GeSb2Se2Te2 in R3m, no. 160, biaxial ε_∥ = +0.8%, (0001) plane | rev-vdW-DF2 | energy relative to the unstrained cell: 0.848 meV/atom | mean in-plane stress, positive in tension: 0.599 GPa
cubic CaZrO3 in Pm-3m, no. 221, pressure: 1.5 GPa | DFT-LDA (remark: doubtful) | hole mass (harmonic mean over directions): 1.202 m_e
WZ AlAs, using the GaAs cell parameters | HSE06 hybrid DFT | theoretical band gap: 2.4 eV; vs measured: unstrained AlAs (phase not stated): band gap = 2.22 eV (77 K, indirect)
In2TeSe, isolated sheet, uniaxially strained in-plane by -1%, normal to a shortest lattice vector | GGA-PBEsol (remark: without LO-TO splitting) | highest zone-center phonon frequency: 214 cm-1
Zn2STe in P3m1, no. 156 | PET-OMat-S (machine-learned potential) | volume: 25 Å³/atom
TiInO3 in R3c, no. 161 | r²SCAN+rVV10 (remark: doubtful: it includes the strain energy of another functional's geometry) | formation energy: -2.5 eV/atom
Ca2TiNiO6 in P4/mmm | GGA-PBEsol | volume: 11 Å³/atom
AuGaSTe in R3m, at 1 GPa | r²SCAN+rVV10 | density of states within about 0.2 eV of the Fermi level: 0.089 states/eV per atom
Li4Rh2MgPb in R3m, no. 160 | GGA-PBE | density of states within about 0.2 eV of the Fermi level: 0.361 states/eV per atom
Co4GeSi3 in Pmc2_1, no. 26 | GGA-PBEsol | density: 7.009 g/cm³ | mean distance to the nearest neighbour: 2.271 Å | lattice constant a: 2.927 Å | lattice constant b: 11.98 Å | lattice constant c: 5.305 Å | mean distance from the Co site to its 10 nearest neighbours: 2.496 Å
Sn2SiGe3 in Cm, no. 8, under uniaxial strain of +0.5% in the [010] direction | GFN1-xTB (tight binding) | energy relative to the unstrained cell: 0.146 meV/atom | uniaxial stress, positive in tension: 0.309 GPa
BaAuInAs2 in P3m1, no. 156 | MACE-MPA-0 (machine-learned potential) | lowest optical phonon at the zone centre (negative if imaginary): 44.69 cm⁻¹
Li2TaNbO6 in R3, +3.6% shear strain between [0001] and [1-100] | SevenNet-0 (machine-learned potential) | energy relative to the unstrained cell: 0.790 meV/atom | shear stress: 0.586 GPa
In2Ga3AlP6 in Cm, no. 8, under uniaxial strain of +1.5% in the [010] direction | SCAN | theoretical band gap: 1.5 eV
Ta2O5 in Cmmm, no. 65, biaxial ε_∥ = +1%, (001) plane | AM05 | volume: 14 Å³/atom; vs measured: unstrained Ta2O5 (Pmmm): volume = 12.73 Å³/atom (diffraction)
BiTiO3 in Pm-3m, no. 221 | r2SCAN meta-GGA | theoretical band gap: 0.0 eV
Ge3C in P3m1, no. 156 | GGA-PBEsol | volume: 17 Å³/atom
ZnO in P4/nmm, no. 129 | PBE+D3(BJ) (remark: doubtful) | density of states within about 0.2 eV of the Fermi level: 0.054 states/eV per atom
MgBi2TiS6 in R3, no. 146 | GW (G0W0 from PBE) | theoretical smallest direct gap: 1.890 eV
RbTl2Bi in Fm-3m, no. 225 | GGA-PBE | lowest optical phonon at the zone centre (negative if imaginary): 50.39 cm⁻¹
BaSrTi2O6 in Cm, no. 8, biaxial ε_∥ = +1%, (001) plane | GGA-PBEsol | lattice constant a: 5.634 Å | lattice constant b: 5.625 Å | lattice constant c: 7.797 Å | density: 5.600 g/cm³ | mean distance to the nearest neighbour: 2.050 Å | shortest distance from Sr to its first shell of neighbours: 2.644 Å
Sb4SeTe5, isolated sheet | PET-MAD-S 1.6 (machine-learned potential) | lowest optical phonon at the zone centre (negative if imaginary): 37.93 cm⁻¹
BaSnO3 in Pm-3m, no. 221, using the BaPbO3 cell parameters | MACE-MPA-0 (machine-learned potential) | longitudinal speed of sound in a polycrystal: 4.817 km/s | transverse speed of sound in a polycrystal: 3.091 km/s | elastic Debye temperature: 397.2 K; vs measured: unstrained BaSnO3 (Pm-3m): longitudinal speed of sound = 6373 m/s, or 6.373 km/s (ceramic, 95% dense, ultrasonic pulse-echo); unstrained BaSnO3 (cubic perovskite, Pm-3m): transverse speed of sound = 3333 m/s; unstrained BaSnO3 (cubic, Pm-3m): Debye temperature = 497 K (single crystal, calorimetric)
CaSeO4 in P6_222, no. 180 | GGA-PBEsol (remark: doubtful) | mean distance from the Se site to its 4 nearest neighbours: 1.650 Å
Hg2SeTe in R-3m, no. 166 | GGA-PBEsol | volume: 25 Å³/atom
MgZrBi2 in R-3m, no. 166 | MACE-MPA-0 (machine-learned potential) | shear modulus (Hill average): 19.92 GPa | Young's modulus (Hill average): 52.85 GPa | elastic constant C11: 83.07 GPa | elastic constant C12: 26.79 GPa | elastic constant C13: 44.58 GPa | elastic constant C33: 60.44 GPa
LiNi2SnF9 in Cccm, no. 66 | PBE+U | lattice constant a: 7.060 Å | lattice constant b: 11.26 Å | lattice constant c: 7.626 Å
AlBN2 in P3m1, no. 156, biaxially strained by +2% in the (0001) plane, cell otherwise fixed | GW (G0W0 from PBE) | theoretical smallest direct gap: 6.245 eV
YIn3N4 in Cmmm, no. 65, biaxial ε_∥ = -0.75%, (100) plane | GGA-PBE | energy relative to the unstrained cell: 1.659 meV/atom | mean in-plane stress, positive in tension: -2.493 GPa
α-MoO3 in Pnma, no. 62, sheared by +5.4% between the [010] and [100] axes | rev-vdW-DF2 | mean electron effective mass: 0.95 m_e
BiNbSe4 in P-6m2 | DFT-LDA | density of states within about 0.2 eV of the Fermi level: 0.853 states/eV per atom
Mn3TeO6 in R-3, no. 148, biaxial ε_∥ = -2%, (0001) plane | GGA-PBE (remark: not the ground state) | volume: 12 Å³/atom; vs measured: unstrained Mn3TeO6 (R-3): volume = 12.11 Å³/atom (293 K, diffraction)